DFT results

ordered W<sub>0.25</sub>Mo<sub>0.75</sub>S<sub>2</sub> (#8), +1% uniaxial strain along [010] / PET-OMAD-S+D3(BJ) (machine-learned potential) / V/N: 16 Å3/atom
HfVO4 (Cmmm), -1.5% biaxial strain in the (001) plane / GGA-PBEsol / V/N: 11 Å3/atom
ordered Cd<sub>0.8</sub>Hg<sub>0.2</sub>S (#156), +0.8% uniaxial strain along [0001] / GGA-PBEsol / V/N: 25 Å3/atom
tetragonal InGaAl2P4 (P-42m, no. 111), -3.6% uniaxial deformation along [001] / GGA-PBE / V/N: 22 Å3/atom
Mo<sub>2</sub>Pt<sub>3</sub>Pd (#25), -1% biaxial strain in the (001) plane / GGA-PBEsol / V/N: 15 Å3/atom
Al<sub>3</sub>NP<sub>2</sub> (#156) / r2SCAN+rVV10 / V/N: 17 Å3/atom
Sr<sub>2</sub>ScBiO<sub>6</sub> (#123) / GGA-PBEsol / V/N: 14 Å3/atom
Cd<sub>3</sub>SeTe<sub>2</sub> (#156), -1% uniaxial strain along [0001] / bond-order (force field) / V/N: 32 Å3/atom
KLiMn<sub>3</sub>O<sub>6</sub> (#5) / SevenNet-0 (machine-learned potential) / V/N: 13 Å3/atom
CoAg3 (P-6m2), -2% biaxial strain in the (0001) plane / MACE-MPA-0 (machine-learned potential) / V/N: 16 Å3/atom
ordered Cd<sub>0.75</sub>Zn<sub>0.25</sub>Se (#215) / Stillinger-Weber (force field) / V/N: 26 Å3/atom
YScGa<sub>4</sub>N<sub>6</sub> (#8), +1.6% biaxial strain in the (100) plane / PET-OMAD-S (machine-learned potential) / V/N: 13 Å3/atom
Sc3SnC (Pm-3m) / GGA-PBEsol / V/N: 18 Å3/atom
Li<sub>2</sub>BaTa<sub>2</sub>O<sub>7</sub> (#139) / GGA-PBEsol / V/N: 12 Å3/atom
ordered CrSe<sub>0.5</sub>Te<sub>0.5</sub> (#31), +0.8% uniaxial strain along [100] / MACE-MPA-0 (machine-learned potential) (remark: doubtful) / V/N: 21 Å3/atom
rhombohedral BTO, +1.6% uniaxial strain along [0001] / rigid-ion Morse (force field) (remark: doubtful) / V/N: 13 Å3/atom [observed: unstrained BaTiO3 (R3m): volume = 12.83 Å³/atom (diffraction)]
B2 AuZn / GGA-PBEsol / V/N: 15 Å3/atom [observed: volume = 15.48 Å³/atom (diffraction)]
CuPbVF<sub>7</sub> (#5) / PBE+U / V/N: 14 Å3/atom
ordered Sn<sub>0.5</sub>Si<sub>0.5</sub>O<sub>2</sub> (#3), at 6 GPa / rigid-ion Morse (force field) / V/N: 11 Å3/atom
Pd<sub>2</sub>InSn (#123) / PET-OMat-S (machine-learned potential) / V/N: 19 Å3/atom
Fe<sub>3</sub>O<sub>2</sub>F<sub>4</sub> (#31) / PET-OMat-S (machine-learned potential) (remark: not the ground state) / V/N: 12 Å3/atom
ordered Si<sub>0.5</sub>Ge<sub>0.5</sub> (#156), -2% uniaxial strain along [0001] / Tersoff (force field) / V/N: 21 Å3/atom
NaLi<sub>2</sub>CuHfSe<sub>4</sub> (#111) / PET-OMat-S (machine-learned potential) / V/N: 27 Å3/atom
YInN2 (R-3m) / GGA-PBEsol / V/N: 13 Å3/atom